formula & symmetry & case & theory & remark & result & observed \\
\hline
Ca2Sc2O5 & P4/mmm & - & HSE06+BSE & - & index of refraction at 589 nm (excitons included) 2.082 & - \\
Fe9Al2Ge & P-3m1 & - & DFT-HSE06 & - & calculated band gap Eg 0.0 eV & - \\
Ga5Al2P3Sb4 & R3m & - & vdW-DF2 & - & calculated band gap Eg 0.0 eV & - \\
ZrGeW2Si2 & Amm2 & - & r2SCAN+SOC & - & N(E) within ~0.2 eV of EF 0.424 states/eV per atom & - \\
CoFe6Ni7 & P4/mmm & - & PET-OMat-S (machine-learned potential) & - & bulk elastic modulus 174 GPa & - \\
MgHgZn8Se6Te4 & C2 & - & SOGGA & - & atomic volume 25 A^3/atom & - \\
C14H14N4O4 & P-1 & - & rVV10 & - & atomic volume 9 A^3/atom & volume 9.93 Å³/atom (298 K, diffraction) \\
Co4Ni5 & I4/mmm & - & SevenNet-0 (machine-learned potential) & - & lowest optical phonon frequency at Γ (imaginary shown as negative) 152.1 cm⁻¹ & - \\
Nb2TaVSn4Sb4 & I4mm & - & DFT-PBEsol & - & E_form -0.1 eV/atom & - \\
Ta3Co7RuAl & P3m1 & - & DFT-HSE06 & - & N(E) within ~0.4 eV of EF 0.426 states/eV per atom; spin polarisation near the Fermi level -7.70 %; maximum site-projected spin moment 2.159 μB & - \\
Na2Li2MgZnTe4 & Cm & +1.2% uniaxial strain along [010] & DFT-HSE06 & - & me* 0.19 mₑ & - \\
KCaPO4 & P21/c & - & DFT-HSE06 & doubtful & direction-averaged hole mass mh (harmonic mean) 6.115 mₑ & - \\
Cu3NbSe3Te & R3m & - & vdW-DF & - & atomic volume 27 A^3/atom & - \\
LaAgW2O8 & I-4 & +1.5% uniaxial strain along [110] & DFT-r2SCAN & - & atomic volume 14 A^3/atom & - \\
AgGaClBr3 & P1 & - & PET-OMAD-S (machine-learned potential) & - & E_form -0.8 eV/atom & - \\
Pb3ZnS3Se & R3m & - & DFT-PBEsol & - & E_form -0.5 eV/atom & - \\